{"formula": "Y8Ir13Cu3", "sg": "R-3m, rhombohedral", "xc": "Meep, on r²SCAN", "contrast of the mask's dense lines [%]": 94.8, "mask's difference in best focus between two pitches [nm]": 7.0}
{"formula": "CsMgF3", "sg": "Pm-3m", "xc": "r2SCAN meta-GGA", "bulk modulus [GPa]": 73}
{"formula": "Se5S", "sg": "P2/c", "case": "temperature: 600, bands: hse06, carriers: electrons, doping: 19", "xc": "derived from AMSET without the carriers' screening of phonons (r²SCAN's bands fitted to HSE06's, with spin-orbit coupling), and from the phonons' Boltzmann equation (r²SCAN+rVV10)", "peak figure of merit with electrons at 600 K for the lattice scaled from 300 K": 2.10}
{"formula": "Te5S", "sg": "C2", "case": "temperature: 300", "xc": "Boltzmann equation in PET-MAD, on a structure that the potential relaxed and DFT didn't", "share of the lattice thermal conductivity that is tunnelling between modes at 300 K by the Boltzmann equation in a learned potential [%]": 7.17, "share of the heat-carrying phonons' scattering that is by four-phonon collisions at 300 K by the Boltzmann equation in a learned potential [%]": 9.6, "free path beyond which half of the heat is carried at 300 K by the Boltzmann equation in a learned potential [nm]": 11.8, "lattice thermal conductivity along a at 300 K by the Boltzmann equation in a learned potential [W/(m K)]": 0.89, "lattice thermal conductivity along b at 300 K by the Boltzmann equation in a learned potential [W/(m K)]": 0.53, "lattice thermal conductivity along c at 300 K by the Boltzmann equation in a learned potential [W/(m K)]": 1.27}
{"formula": "Ta5VRe4", "sg": "P4/mmm, tetragonal", "xc": "DFT (PBEsol)", "formation energy [eV/atom]": -0.34}
{"formula": "VO (vanadium monoxide)", "sg": "P6_3/mmc, hexagonal", "case": "temperature: 300", "xc": "r²SCAN+U", "share of the heat-carrying phonons' scattering that is by four-phonon collisions at 300 K by the Boltzmann equation in r2SCAN+U [%]": 8.4, "free path beyond which half of the heat is carried at 300 K by the Boltzmann equation in r2SCAN+U [nm]": 117.4}
{"formula": "Ta2Fe3AlSb", "sg": "R3m, rhombohedral", "xc": "r2SCAN meta-GGA", "magnetic moment [μB/atom]": 0.00}
{"formula": "Ga (gallium)", "sg": "R-3m, rhombohedral", "xc": "r2SCAN meta-GGA", "magnetic moment [μB/atom]": 0.00}
{"formula": "LiAl3", "sg": "I4/mmm, tetragonal", "xc": "r2SCAN meta-GGA", "volume [Å³/atom]": 16.1}
{"formula": "TaReMnB2", "sg": "P4/mbm, tetragonal", "xc": "r²SCAN, from the Fermi surface", "mean plasma frequency [eV]": 2.52}
{"formula": "PbPd3O8", "sg": "Pm", "xc": "r2SCAN meta-GGA", "shear modulus [GPa]": 36, "Young's modulus [GPa]": 92}
{"formula": "Cu3SiAsSe3", "sg": "Pmn21", "xc": "r2SCAN meta-GGA", "volume [Å³/atom]": 20.4}
{"formula": "Pa2Si2O9", "sg": "Pmmn", "xc": "HSE06 hybrid DFT", "theoretical least direct gap [eV]": 5.11}
{"formula": "K2Ti4O9 (potassium tetratitanate)", "sg": "P2_1/m, monoclinic", "xc": "Boltzmann equation in r²SCAN+U", "share of the lattice thermal conductivity that is tunnelling between modes at 300 K by the Boltzmann equation in r2SCAN+U [%]": 18.00, "ratio of the best direction's lattice thermal conductivity to the worst's at 300 K by the Boltzmann equation in r2SCAN+U": 4.42, "lattice thermal conductivity in its worst direction at 300 K by the Boltzmann equation in r2SCAN+U [W/(m K)]": 1.19, "mean width of the phonons, as a share of their frequency, at 300 K by the Boltzmann equation in r2SCAN+U [%]": 2.60, "mean lattice thermal conductivity in r2SCAN+U at 300 K [W/(m K)]": 3.10}
{"formula": "ordered Ga0.75Al0.25Sb0.5As0.5", "sg": "P-4m2, tetragonal", "case": "carriers: holes", "xc": "HSE06 with spin-orbit coupling where it matters, averaged at 300 K, over all directions", "mean hole mass in HSE06 [mₑ]": 0.23}
{"formula": "NaGe3P3", "sg": "Pmc21", "case": "temperature: 300, bands: hse06, carriers: holes, doping: 19", "xc": "strained cells' levels (r²SCAN, without spin-orbit coupling)", "holes' deformation potential [eV]": 1.2}
{"formula": "ZnTi4N5", "sg": "I4/m, tetragonal", "xc": "r²SCAN, for the best-conducting or the mean polarisation", "energy of the lowest plasmon for the best-conducting or the mean polarisation [eV]": 2.14}
{"formula": "VRuIr6", "sg": "Pm-3m, cubic", "case": "wavelength: 633, thickness: 10", "xc": "r2SCAN meta-GGA", "yellowness b*": -1, "chroma C*": 1, "share of sunlight that a flat surface absorbs [%]": 26, "transmittance of daylight through a film 10 nm thick [%]": 8, "width of the hyperbolic range of photon energy [eV]": 0.00, "contrast of the reflectance between polarisations at 633 nm [points]": 0}
{"formula": "KAu5Ga8", "sg": "P-3m1, trigonal", "xc": "r2SCAN meta-GGA", "formation energy [eV/atom]": -0.22}
{"formula": "Pb4SnSe5", "sg": "I4/m", "xc": "r²SCAN+rVV10", "shear modulus [GPa]": 31, "Young's modulus [GPa]": 78}
{"formula": "Ti4Re4H", "sg": "P4/mmm, tetragonal", "xc": "r2SCAN meta-GGA", "density [g/cm³]": 12.71, "energy above competing phases [meV/atom]": 87, "cohesive energy [eV/atom]": 6.09, "states at Fermi level [per eV per atom]": 0.52}
{"formula": "Ca4O3", "sg": "R-3m", "xc": "r2SCAN meta-GGA", "width of the hyperbolic range of photon energy [eV]": 0.00, "chroma C*": 12, "lightness L*": 36, "redness a*": 12, "yellowness b*": 0.0, "share of sunlight that a flat surface absorbs [%]": 75}
{"formula": "La2SiO5 (lanthanum oxyorthosilicate)", "sg": "P2_1/c, monoclinic", "xc": "r2SCAN meta-GGA", "density [g/cm³]": 5.46, "energy above competing phases [meV/atom]": -35, "cohesive energy [eV/atom]": 6.95}
{"formula": "Li2PdGa", "sg": "F-43m, cubic", "case": "(331) facet", "xc": "r2SCAN meta-GGA", "surface energy [J/m2]": 0.91}
{"formula": "ordered SiTe0.5S1.5", "sg": "C2, monoclinic", "case": "(112) facet", "xc": "r2SCAN meta-GGA", "surface energy [J/m2]": 0.56}
{"formula": "KScSi", "sg": "P4/nmm, tetragonal", "xc": "r2SCAN meta-GGA", "formation energy [eV/atom]": -0.37}
{"formula": "ordered Sn0.25Ge0.75S", "sg": "R3, rhombohedral", "xc": "r²SCANh", "electronic permittivity": 8.21, "lowest optical vibration at Γ [cm⁻¹]": 64, "highest vibration at Γ, with the longitudinal shift [cm⁻¹]": 330}
{"formula": "NaCuO2", "sg": "Pnnm", "case": "temperature: 300", "xc": "Boltzmann equation in r²SCAN+U", "mean lattice thermal conductivity at 300 K by the Boltzmann equation in r2SCAN+U [W/(m K)]": 15.43, "lattice thermal conductivity in r2SCAN+U at 300 K in the worst direction [W/(m K)]": 4.83, "ratio of the lattice thermal conductivity in r2SCAN+U at 300 K in the best direction to that in the worst": 7.4, "mean width of the phonons, as a share of their frequency, in r2SCAN+U at 300 K [%]": 2.3, "share of the lattice thermal conductivity that is tunnelling between modes at 300 K by the Boltzmann equation in r2SCAN+U [%]": 1.52}
{"formula": "perovskite lanthanum tungsten nitride", "xc": "r²SCANh", "theoretical least direct gap [eV]": 2.31, "theoretical band gap with spin-orbit coupling [eV]": 1.99, "density [g/cm³]": 9.38, "energy above competing phases [meV/atom]": -86, "expt.": "smallest direct gap 2.2 eV (powder), band gap 1.2 eV (powder)"}
{"formula": "Cs3KRe2N6", "sg": "C2/m", "xc": "r2SCAN meta-GGA", "shear modulus [GPa]": 15, "Young's modulus [GPa]": 37}
{"formula": "Ba3AgBi4O12", "sg": "Im-3m", "xc": "r2SCAN meta-GGA", "magnetic moment [μB/atom]": 0.00}
{"formula": "CrB4O6N", "sg": "F-43m, cubic", "xc": "r²SCAN+U", "volume [Å³/atom]": 7.9}